DFT results

LiLaCrO$_4$ [P4/nmm] | r2SCAN | theoretical E$_g$ sampled on the k-grid (possibly larger than the full-zone gap, set to 0 when less than 0.1 eV): 0.00 eV
Hf$_2$TiSe$_6$ [P$\bar{3}$m1], in the unit cell of Hf$_2$ZrSe$_6$ | HSE06 | theoretical E$_{gap}$: 0.63 eV
Zr$_2$Nb$_3$C$_2$N$_3$ [I4mm], +1.5% (100) biaxial strain | r2SCAN | mean density of states in a window of roughly ±0.2 eV centred on E$_F$: 0.348 states/eV per atom | strain energy: 8.308 meV atom⁻¹ | mean biaxial stress (tension positive): 7.314 GPa
Li$_2$SnO$_3$ [C2/c] | PBE | E$_f$: -1.86 eV/atom
GeHf$_5$N$_8$ [R$\bar{3}$m] | PET-OMat-S (machine-learned potential) (remark: without LO-TO splitting) | top zone-centre optical mode: 808 cm-1
beta-Fe$_2$PO$_5$ [I4$_1$/amd], under uniaxial strain of -1% in the [110] direction | PBEsol | mean density of states in a window of roughly ±0.4 eV centred on E$_F$: 0.519 states/eV per atom | largest single-site spin moment (m$_{max}$): 3.531 Bohr magnetons | strain energy: 0.624 meV atom⁻¹ | σ (uniaxial, tension positive): -1.948 GPa [experiment: unstrained Fe2PO5 (Pnma): ordered moment 4.22 μB (for Fe, the larger of two iron sites, at 12.1 K)]
WMoN$_2$ [P6$_3$/mmc], +1.5% (0001) biaxial strain, out-of-plane dimension fixed | PET-OMat-S (machine-learned potential) (remark: without LO-TO splitting) | top zone-centre optical mode: 561 cm-1
Sn5Si2C3 [Cm] | PBEsol | average volume per atom: 19.3 Å^3/atom
Mn$_3$IrC [P$\bar{4}$m2], in the unit cell of Mn$_3$IrN | PBE | nearest-neighbor distance averaged over all atoms: 2.075 Å | average distance from the C site to its 6 nearest neighbors: 1.934 Å
ZnCdAl$_4$O$_8$ [F$\bar{4}$3m] | HSE06 | theoretical smallest direct gap: 5.040 eV
MgZn$_2$O$_3$ [P3m1], -0.75% (10$\bar{1}$0) biaxial strain | rigid-ion Morse (force field) | average volume per atom: 11.7 Å^3/atom
WO3 [P-421m], -1% biaxial strain in the (001) plane | PET-OMat-S (machine-learned potential) (remark: doubtful) | strain energy: 4.487 meV atom⁻¹ | mean biaxial stress (tension positive): -4.740 GPa